DFT results

| compound | space group | case | functional | remark | result | experimental value |
|---|---|---|---|---|---|---|
| Si2TaTi | Pmmm, No. 47 | constrained to the TiVSi2 lattice | SCAN | - | density of electronic states g(E) within roughly 0.2 eV on either side of the Fermi level 0.470 states/eV per atom; Fermi-surface average of v_F 5.888 10⁵ m/s | - |
| CsCl-type ruthenium aluminide | - | - | PBE | - | density of electronic states g(E) within roughly 0.2 eV on either side of the Fermi level 0.806 states/eV per atom; Fermi-surface average of v_F 5.483 10⁵ m/s; G_Hill 107.8 GPa; isotropic Young's modulus in the Voigt–Reuss–Hill (VRH) scheme 275.1 GPa; stiffness matrix element C11 318.9 GPa; stiffness matrix element C12 146.7 GPa | shear modulus 106 GPa (polycrystal, experimental column of Table 8), Young's modulus 267 GPa (B2) |
| FeMn3Si4 | R3, No. 146 | - | PBEsol | - | density of electronic states g(E) within roughly 0.2 eV on either side of the Fermi level 0.762 states/eV per atom; spin polarisation of the electronic states near the Fermi level -39.62 %; highest spin moment of any atom 0.801 Bohr magnetons | - |
| ordered Ge0.2Si0.8C | R3m, No. 160 | P = 1 GPa | LDA | - | density of electronic states g(E) within roughly 0.2 eV on either side of the Fermi level 0.183 states/eV per atom | - |
| Fe6GaSb | P-6m2 | spins alternating (0001) planes | PBEsol | - | density of electronic states g(E) within roughly 0.2 eV on either side of the Fermi level 1.023 states/eV per atom; spin polarisation of the electronic states near the Fermi level 4.71 %; highest spin moment of any atom 2.074 Bohr magnetons | - |
| CHf2N3Ti2 | Cm, No. 8 | biaxially strained by +0.8% in the (001) plane | PBEsol | - | density of electronic states g(E) within roughly 0.2 eV on either side of the Fermi level 0.360 states/eV per atom | - |
| ordered WSi0.5Ge0.5 | Pmmm, No. 47 | - | PBEsol | - | density of electronic states g(E) within roughly 0.2 eV on either side of the Fermi level 0.659 states/eV per atom; Fermi-surface average of v_F 6.389 10⁵ m/s | - |
| GeNiSiV | Pmn21, No. 31 | - | PBEsol | - | density of electronic states g(E) within roughly 0.2 eV on either side of the Fermi level 0.490 states/eV per atom; spin polarisation of the electronic states near the Fermi level -13.21 %; highest spin moment of any atom 0.740 Bohr magnetons | - |
| HfZrN2 | P-6m2 | - | optB86b-vdW | - | density of electronic states g(E) within roughly 0.2 eV on either side of the Fermi level 0.267 states/eV per atom | - |
| Ti2GeSi3 | C2 | -4.5% biaxial strain in the (001) plane | PBE | - | density of electronic states g(E) within roughly 0.2 eV on either side of the Fermi level 0.377 states/eV per atom | - |
| ordered Hf0.5Zr0.5 | P-6m2, No. 187 | - | PBEsol | - | density of electronic states g(E) within roughly 0.2 eV on either side of the Fermi level 0.907 states/eV per atom | - |
| CCo2Mn6N | P4/mmm, No. 123 | - | TPSS | - | density of electronic states g(E) within roughly 0.2 eV on either side of the Fermi level 0.700 states/eV per atom; spin polarisation of the electronic states near the Fermi level -34.80 %; highest spin moment of any atom 2.633 Bohr magnetons | - |
| D022-Ga3Ti | - | -3% uniaxial deformation along [110] | PBEsol | - | density of electronic states g(E) within roughly 0.2 eV on either side of the Fermi level 0.340 states/eV per atom; Fermi-surface average of v_F 5.871 10⁵ m/s | - |
| CGeSi2 | Cm, No. 8 | biaxially strained by -1.5% in the (001) plane | rVV10 | - | density of electronic states g(E) within roughly 0.2 eV on either side of the Fermi level 0.348 states/eV per atom; mean in-plane normal stress in the tension-positive convention -1.410 GPa | - |
| niobium monohydride (NbH) | I4/mmm, No. 139 | - | LDA | - | density of electronic states g(E) within roughly 0.2 eV on either side of the Fermi level 0.539 states/eV per atom; Fermi-surface average of v_F 4.751 10⁵ m/s | - |
| AgAu3Pd2 | C2/m, No. 12 | biaxially strained by +1% in the (001) plane | r²SCAN | - | density of electronic states g(E) within roughly 0.2 eV on either side of the Fermi level 0.316 states/eV per atom; mean in-plane normal stress in the tension-positive convention 1.891 GPa | - |
| ZrV3Si4 | Pm | - | revTPSS | - | density of electronic states g(E) within roughly 0.2 eV on either side of the Fermi level 0.757 states/eV per atom | - |
| Zn2SSe | P4/mmm | - | PBEsol | - | density of electronic states g(E) within roughly 0.2 eV on either side of the Fermi level 0.164 states/eV per atom; G_Hill 52.98 GPa; isotropic Young's modulus in the Voigt–Reuss–Hill (VRH) scheme 134.2 GPa; stiffness matrix element C11 163.4 GPa; stiffness matrix element C12 70.96 GPa; stiffness matrix element C13 55.02 GPa | - |
| NbO6Pb2Ti | P4/mmm, No. 123 | P = 5 GPa | rev-vdW-DF2 | - | density of electronic states g(E) within roughly 0.2 eV on either side of the Fermi level 0.231 states/eV per atom | - |
| BInP2 | P3m1, No. 156 | constrained to the GaBP2 lattice | PBE | - | density of electronic states g(E) within roughly 0.2 eV on either side of the Fermi level 0.161 states/eV per atom; Fermi-surface average of v_F 3.426 10⁵ m/s | - |
| CrFeCoSi | F-43m | - | PBEsol | doubtful | density of electronic states g(E) within roughly 0.2 eV on either side of the Fermi level 0.891 states/eV per atom; Fermi-surface average of v_F 1.637 10⁵ m/s; spin polarisation of the electronic states near the Fermi level 24.68 %; highest spin moment of any atom 2.303 Bohr magnetons | - |
| P2RuZn | R3m, No. 160 | biaxially strained by +0.8% in the (0001) plane | AM05 | - | density of electronic states g(E) within roughly 0.2 eV on either side of the Fermi level 0.744 states/eV per atom; Fermi-surface average of v_F 3.626 10⁵ m/s | - |
| Heusler Co2GeZn | - | - | r2SCAN+rVV10 | - | density of electronic states g(E) within roughly 0.2 eV on either side of the Fermi level 0.591 states/eV per atom; Fermi-surface average of v_F 2.596 10⁵ m/s | - |
| Cu2IN2Sc | I-4m2, No. 119 | - | WC | - | density of electronic states g(E) within roughly 0.2 eV on either side of the Fermi level 0.329 states/eV per atom | - |